Computed values

Within Stillinger-Weber (force field), Zn2Cd3Se3Te2 [R3m] is found to have a bulk modulus K of 53 GPa. InNiRhMg [#216] was studied in r2SCAN-L, where its D(E) averaged from about 0.2 eV below to about 0.2 eV above EF equals 0.567 states/eV per atom and its average vF equals 4.402 10⁵ m/s. ZrTeSe [#1] (P1 ordering, 67% unlike pairs) was studied in r2SCAN, where its D(E) averaged from about 0.4 eV below to about 0.4 eV above EF equals 0.292 states/eV per atom. Within GW (G₀W₀@r2SCAN), MnC18N5H16O4 [P-1] is found to have a calculated bandgap of 3.35 eV. Ta5Ti2 [#139] was studied in SG4, where its volume equals 17.4 Å³/atom. SnMg2SiN4 [#82] (uniaxial strain ∥ [001]: -1%) was studied in PBEsol, where its mean transverse strain ε_trans equals 0.400 %. Au5Mn2 [#12] (spin polarization neglected) was studied in SCAN+rVV10, where its volume equals 15.5 Å³/atom. When Au5Mn2 (C2/m) is measured, the volume is 16.67 Å³/atom (diffraction). thiourea (CH4N2S) [#62] (uniaxial strain ∥ [001]: -1.2%) was studied in rVV10, where its effective mass of electrons equals 1.55 mₑ. Within PBEsol, Fe4B3 [#15] (applied [001]–[010] shear of +4.5%) is found to have a mean NN distance of 1.948 angstrom, a shortest center-to-vertex distance in the B coordination polyhedron of 1.797 angstrom and a maximum distance from B to its first-shell neighbors of 2.374 angstrom. Within rVV10, C4Br6 [C2/m] (remark: without LO-TO splitting) is found to have an ω_max(Γ) of 2201 cm^-1. Within BEEF-vdW, Fe3Co2Al3 [R3m] is found to have a D(E) averaged from about 0.2 eV below to about 0.2 eV above EF of 0.672 states/eV per atom, a spin polarization ratio near the Fermi energy of 19.86 % and a maximum local spin moment of 2.457 μB. Within PET-MAD-S 1.6 (machine-learned potential), Sc2Ti2BiSb [I4mm] is found to have a ΔEf of -0.64 eV per atom. CdSbO2F [P21/m] was studied in r2SCAN+D3(BJ), where its ΔEf equals -1.77 eV per atom. Within HSE06, Au6MnHf [#12] is found to have a D(E) averaged from about 0.2 eV below to about 0.2 eV above EF of 0.267 states/eV per atom, a spin polarization ratio near the Fermi energy of 3.31 % and a maximum local spin moment of 4.617 μB. Within HSE06, Sc5RbTe8 [#12] is found to have a calculated bandgap of 1.11 eV. Within HSE06, In5Br4I [#12] is found to have a calculated bandgap of 1.78 eV. uranium trisilicide [#221] was studied in HSE06, where its C44 equals 80.80 GPa, its Poisson's ratio νH in the Hill approximation equals 0.306, its polycrystalline P-wave velocity equals 5.232 km/s, its aggregate shear-wave velocity VS equals 2.764 km/s and its Debye temperature from elastic wave velocities equals 366.1 K. AgLa2LiO2Se2 [#115] was studied in MACE-MPA-0 (machine-learned potential), where its ΔEf equals -2.31 eV per atom. Within PBEsol+DMFT, Co5Cu [#65] (biaxially strained by +1.5% in the (100) plane) is found to have a largest screened d-shell local moment in the paramagnetic phase of 1.259 μB, a max. d-shell μ_inst of 1.737 μB and a mass enhancement m*/m of 3.078. Within LDA, Mn3PbGe2 [P6/mmm] is found to have a D(E) averaged from about 0.2 eV below to about 0.2 eV above EF of 0.574 states/eV per atom, a spin polarization ratio near the Fermi energy of -3.77 %, a shear modulus (VRH average) of 88.98 GPa, a Young's modulus E in the Hill approximation of 222.8 GPa, a C11 of 274.6 GPa and a C12 of 95.51 GPa. Within r2SCAN, YNiSb [F-43m] is found to have a shear modulus (VRH average) of 60.80 GPa, a Young's modulus E in the Hill approximation of 151.2 GPa, a C11 of 203.6 GPa, a C12 of 45.25 GPa and a C44 of 50.92 GPa. AlAgBaF6 [#149] (at 3 GPa) was studied in AM05, where its effective mass of electrons equals 0.61 mₑ. AgAl4 [R-3m] (-3.6% uniaxial strain along [1-100], other dimensions held) was studied in r2SCAN, where its calculated bandgap equals 0.00 eV. Within HSE06, CaPbF6 [R-3] is found to have a calculated bandgap of 4.65 eV.